DFT results

[PBEsol] La4PdGe8 (Pmm2), at 5 GPa: D(E) averaged from about 0.4 eV below to about 0.4 eV above E_F = 0.526 states/eV per atom
[PBE] platinum gold nickel silicide PtAu2NiSi4 (Pm, No. 6): ρ_calc = 9.537 g/cm3, mean nearest-neighbour distance = 2.360 angstrom, lattice parameter a = 5.249 angstrom, b-axis lattice constant = 3.736 angstrom, length of lattice vector c = 6.749 angstrom, conventional-cell β = 90.93 °
[EAM (force field)] intermetallic FeCoNiPb (F-43m, No. 216) (remark: without LO-TO splitting): highest phonon wavenumber at q = 0 (without LO–TO splitting) = 179 cm^-1
[PBE+D3(BJ)] TaNbSSe3 (P3m1), +3% biaxial strain in the (0001) plane (remark: doubtful): D(E) averaged from about 0.4 eV below to about 0.4 eV above E_F = 0.701 states/eV per atom
[PBE] intermetallic Al4Cr3Sn6 (Ama2, No. 40): total magnetic moment per atom = 0.0 μ_B/atom
[PBEsol] θ-CuGa2 (P4/mmm, No. 123), -2.25% biaxial strain in the (001) plane: mean atomic volume = 15 Å³ per atom; vs lab value: unstrained CuGa2 (P4/mmm): volume 15.59 Å³/atom (diffraction)
[PBEsol] lanthanum silver tungsten oxide LaAgW2O8 (C2/m, No. 12), -1% biaxial strain in the (001) plane: lattice parameter a = 10.20 angstrom, b-axis lattice constant = 11.02 angstrom, length of lattice vector c = 7.333 angstrom, ρ_calc = 7.620 g/cm3, mean nearest-neighbour distance = 1.925 angstrom, minimum first-shell coordination distance d_min of O = 1.779 angstrom
[PBE] intermetallic Fe3Co (Cmmm, No. 65), -3% uniaxial strain along [010]: total magnetic moment per atom = 2.3 μ_B/atom; vs lab value: unstrained Fe0.75Co0.25 (alloy, Im-3m): saturation moment per atom 2.45 μB (magnetization)